Simulation summary

crystal & symmetry & system & expt. & method & remark & V/N [Å³/atom] \\
\hline
Mg2 Pb4 S1 Se4 Te1 & C2/m & - & - & HSE06 hybrid DFT & - & 26.9 \\
TiZrTa2N4 & Pmm2 & - & - & MACE-MPA-0 (machine-learned potential) & - & 10.7 \\
Au1 Ga1 Mg1 Y1 & F$\bar{4}$3m & - & - & r2SCAN meta-GGA & - & 20.3 \\
Pd3 Pt1 Sr2 & R$\bar{3}$m & under biaxial strain of -1.6% in the (10$\bar{1}$0) plane & - & HSE06 hybrid DFT & - & 19.9 \\
Eu4 S1 Se2 Te1 & Cmmm & - & - & DFT (PBEsol) & - & 27.2 \\
Co4 Ni1 Ti1 & F$\bar{4}$3m & - & - & r2SCAN meta-GGA & doubtful & 11.8 \\
Se2 Ti1 & Pbcn & under biaxial strain of -1.6% in the (001) plane & unstrained Se2 Ti1 (P-3m1): volume = 21.80 Å³/atom (diffraction) & GFN1-xTB (tight binding) & doubtful: it relaxed to a cell whose proportions differ from the given one's by over 8% & 19.5 \\
SiGe & Fmmm & - & - & BEEF-vdW & - & 23.3 \\
Ac1 Bi1 Rb2 S4 & P2/m & - & - & r²SCAN+SOC & - & 31.0 \\
Ag1 In1 Se2 & P2/m & - & Ag1 In1 Se2 (I-42d): volume = 27.27 Å³/atom (diffraction) & r2SCAN meta-GGA & - & 24.8 \\
BaSrCa2O2Te2 & P3m1 & - & - & DFT-LDA & - & 27.7 \\
Au1 Ca2 Mg1 & P4/mmm & - & - & BLYP & - & 27.4 \\